Computed values

Formula & Space group & System & measured & Theory & V/N [Å3/atom] \\
\hline
Zn2Cd2SeTe3 & Amm2, no. 38 & - & - & r2SCAN meta-GGA & 30.2 \\
Hf3ZrIr4As4 & P-43m, no. 215 & - & - & r2SCAN0 & 18.6 \\
Ba2GeSe4 & P21/m, no. 11 & - & volume = 30.72 Å³/atom (diffraction) & DFT-LDA & 28.8 \\
ZrGeO4 & Cmmm, no. 65 & (001)-plane biaxial strain: +0.75% & unstrained ZrGeO4 (I41/a): volume = 10.41 Å³/atom (diffraction) & GGA-PBEsol & 11.2 \\
WTaMo4 & Cmmm, no. 65 & - & - & r2SCAN+SOC & 16.0 \\
MgY2F8 & C2/m, no. 12 & uniaxial strain ε = +3% along [010] & - & GGA-PBEsol & 13.1 \\
YPdAgGe2 & I-4m2, no. 119 & - & - & HSE06 hybrid DFT & 18.8 \\
2H-MoTe2 & P63/mmc, no. 194 & - & volume = 24.96 Å³/atom (diffraction) & DFT-LDA & 24.1 \\
MgZn2Se3 & P3m1, no. 156 & - & - & GGA-PBEsol & 23.6 \\
SrH2PbO2BrCl & Cm, no. 8 & uniaxial strain ε = +1% along [100] & - & r2SCAN meta-GGA & 18.8 \\
CsAuSe & Cmcm, no. 63 & - & volume = 35.34 Å³/atom (diffraction) & HSE06 hybrid DFT & 38.4 \\
Rb3K3Hg3Te2Se & Imm2, no. 44 & under 4 GPa pressure & - & r2SCAN+SOC & 30.8 \\
NaCd2GaSe2S2 & Fmm2 & - & - & r2SCAN meta-GGA & 25.9 \\
LaCr2Si2C & P4/mmm, no. 123 & uniaxial strain ε = +1% along [001] & - & r2SCAN meta-GGA & 14.6 \\
CsBrF6 & R-3m, no. 166 & (11-20)-plane biaxial strain: +1.5% & unstrained CsBrF6 (R-3): volume = 17.48 Å³/atom (diffraction) & r2SCAN meta-GGA & 19.2 \\
MnFe2Co3 & P4/mmm, no. 123 & (110)-plane biaxial strain: +1.2% & - & MEAM (force field) & 11.7 \\
BaCa2Br6 & P-31m, no. 162 & uniaxial strain ε = -1.2% along [0001] & - & HSE06 hybrid DFT & 37.3 \\
TiPdCuIn & F-43m & - & - & r2SCAN+D3(BJ)-ATM+SOC & 15.5 \\
BeAg2I3Br & Cm, no. 8 & - & - & r2SCAN meta-GGA & 34.1 \\
Hg3ZnSe2Te2 & Amm2 & - & - & PBE0 & 30.5 \\
TiZrGeSe6 & R3, no. 146 & - & - & rVV10 & 24.4 \\
Ti2VMo2 & R-3m & - & - & SCAN+rVV10 & 15.2 \\
AgCuSn2 & P4/mmm, no. 123 & - & - & SCAN+rVV10 & 19.7 \\
Ti2Cr & Cmcm, no. 63 & uniaxial strain ε = +2.4% along [010] & - & HSE06 hybrid DFT & 15.2 \\